First-principles data

## ordered Sr₀.₂₅Ca₀.₇₅Mg₂ in P3m1, neutral Mg vacancy (V_Mg) (site 4 of 4), 36-atom supercell, referenced to the pure elements
PET-OMAD-S (machine-learned potential) results
formation energy: 0.98 eV

## SrBiO₂Cl in Cmcm, (100)-oriented surface, slab thickness = 11.4 Å
PET-OMat-S (machine-learned potential) results
surface energy: 0.82 J/m²

## In₂NAs in P3m1, (112̄0)-oriented surface, slab thickness = 7.7 Å
PBE+D4 results
remark: doubtful: it includes the strain energy of another functional's geometry
surface energy: 0.43 J/m²

## LaRh₃B₂ in P6/mmm, neutral La vacancy (V_La), 36-atom supercell, referenced to the pure elements
SCAN results
remark: doubtful: it includes the strain energy of another functional's geometry
formation energy: 2.95 eV

## TiMoAl6 in C2/m, V substituting for Mo, 1 in 6
r²SCAN+rVV10 results
remark: doubtful: it includes the strain energy of another functional's geometry
substitution energy: 0.11 eV

## CaZn₂Sb₂ in P3̄m1, (112̄0)-oriented surface, slab thickness = 6.6 Å
DFT (LDA) results
theoretical band gap: 0.45 eV
measured: bulk CaZn2Sb2 (P-3m1): band gap = 0.26 eV (polycrystal, thermal gap from the Seebeck maximum)

## V₂CAs in P6₃/mmc
DFT-r2SCAN results
lattice constant a: 3.113 Å
lattice constant c: 11.25 Å
density: 6.642 g/cm³
mean distance to the nearest neighbour: 2.187 Å
shortest distance between two atoms: 2.072 Å
measured: a = 3.111, c = 11.39 Å (293 K, powder XRD), density = 6.63 g/cm³ (theoretical density from lattice parameters)

## 1T-SnSSe, 2D slab, 3-layer-thick film
PBE+D3(BJ) results
remark: doubtful
ionization potential: 5.67 eV

## cubic boron phosphide, (110)-oriented surface, slab thickness = 8.0 Å
r²SCAN+D4 results
ionization potential: 5.87 eV

## InGaSe2 in P63mc, P substituting for Se (next to 3 Ga), under -1.5% of biaxial strain in the (0001) plane, 6.25% P
PBE+D3(BJ) results
remark: doubtful: the moment doesn't fit the electron count, so bands are partly filled on this k-mesh
net spin moment of the cell: 0.555 μB
largest spin moment on one atom: 0.063 μB

## Ti₂VCN₂ in P3m1, neutral Ti vacancy (Vac_Ti) (next to 6 N), 24-atom supercell
DFT-PBEsol results
density of states within about 0.4 eV of the Fermi level: 0.349 states/eV per atom

## BaSrTiSnO₆ in I4̄
SevenNet-l3i5 (machine-learned potential) results
shear modulus (Hill average): 80.68 GPa
Young's modulus (Hill average): 205.4 GPa
highest zone-centre vibration of the computed cell: 756.9 cm⁻¹
Poisson's ratio (Hill average): 0.273
longitudinal speed of sound in a polycrystal: 6.561 km/s
transverse speed of sound in a polycrystal: 3.665 km/s

## FeCrSi₂ in P2₁, (001)-oriented surface, slab thickness = 13.5 Å
MACE-MPA-0 (machine-learned potential) results
surface energy: 2.57 J/m²

## ordered GaSb₀.₂₅As₀.₇₅ in P4̄3m
GFN1-xTB (tight binding) results
Vickers hardness (empirical estimate): 3.804 GPa
longitudinal speed of sound in a polycrystal: 4.205 km/s
transverse speed of sound in a polycrystal: 2.218 km/s
elastic Debye temperature: 251.3 K

## NiSi in Pmmn, (100) surface, 8.8 Å film
DFT-r2SCAN results
work function: 4.86 eV
measured: NiSi (Pnma): work function = 4.84 eV (approximate value)

## ordered Ta₀.₆Nb₀.₄C in I4/mmm, B at the C position (B_C) (next to 4 Nb and 2 Ta), 10% B substitution
DFT-PBE results
lattice constant a: 3.176 Å
lattice constant c: 22.46 Å
mean distance from the doped site to its 6 nearest neighbours: 2.262 Å
change in volume per atom: 0.738 %

## Cu₃Al in P2₁/m
PET-OMAD-S (machine-learned potential) results
formation energy: -0.11 eV per atom
measured: Cu3Al (phase not stated): formation enthalpy = -16.8 kcal/mol (298 K)

## Si₂CGe in Pmn2₁, P at the C position (P_C), 25% P substitution
DFT-PBE results
density of states within about 0.4 eV of the Fermi level: 0.107 states/eV per atom

## α-sodium metavanadate in C2/c
MACE-MPA-0 (machine-learned potential) results
volume: 15.3 Å³ per atom
measured: NaVO3 (Cc): volume = 13.74 Å³/atom (diffraction)

## ordered W₀.₅Mo₀.₅O₃ in Pmc2₁, 2D slab, 2-layer-thick film
rVV10 results
mean distance to the nearest neighbour: 1.791 Å
height between the outermost atoms: 13.58 Å
mean spacing of the layers: 7.159 Å

## Mo2S3Te in P3m1, neutral S vacancy (site 3 of 3), 24-atom cell, from the pure elements
DFT (LDA) results
remark: doubtful: it includes the strain energy of another functional's geometry
formation energy: 3.81 eV

## ordered Sn₀.₅Ge₀.₅ in F4̄3m, (110)-oriented surface, H-terminated 4.4 Å slab
DFT-PBE results
electron affinity: 3.54 eV

## BiSbSeTe₂ in R3m, 2D slab, 1 layer thick
r²SCAN+D3(BJ) results
mean distance to the nearest neighbour: 3.009 Å
height between the outermost atoms: 7.151 Å
lattice constant a: 4.236 Å

## In₂AlSb₃ in P3m1
DFT-PBE results
lattice constant a: 4.598 Å
lattice constant c: 11.26 Å

## SiCO₄, (010) surface slab, slab thickness of about 8 Å, surface indexed in the ordered cell
DFT-HSE06 results
electron affinity: 2.34 eV

## hafnia (HfO₂), (101) surface slab, thickness ~9 Å, Se replacing the outermost O atoms
TPSS results
electron affinity: 4.48 eV

## tetragonal rubidium silver fluoride RbAgF3 in I4/mcm, Rb-site K, 1 in 6
DFT-PBEsol results
substitution energy: 0.11 eV

## Al5PAs3Sb in R3m
PET-MAD-S 1.6 (machine-learned potential) results
bulk modulus: 65 GPa

## ordered Ta₀.₅Nb₀.₅C in P6̄m2
DFT-r2SCAN results
density of states within about 0.2 eV of the Fermi level: 0.408 states/eV per atom
mean Fermi velocity: 6.501 10⁵ m/s

## ordered Sn₁.₅Ge₁.₅N₄ in R3, neutral N vacancy (V_N) (next to 3 Ge), 28-atom supercell
DFT-PBE results
theoretical widest gap near the Fermi level: 0.626 eV
theoretical gap between filled and empty levels: 0.000 eV

## Ta2VC3 in I4/mmm
rev-vdW-DF2 results
density of states within about 0.4 eV of the Fermi level: 0.415 states/eV per atom

## Rh2O3 in R-3c, P substituting for O, 16.7% P
DFT-PBE results
lattice constant a: 5.343 Å
lattice constant c: 14.54 Å
mean distance from the doped site to its 4 nearest neighbours: 2.185 Å
change in volume per atom: 9.517 %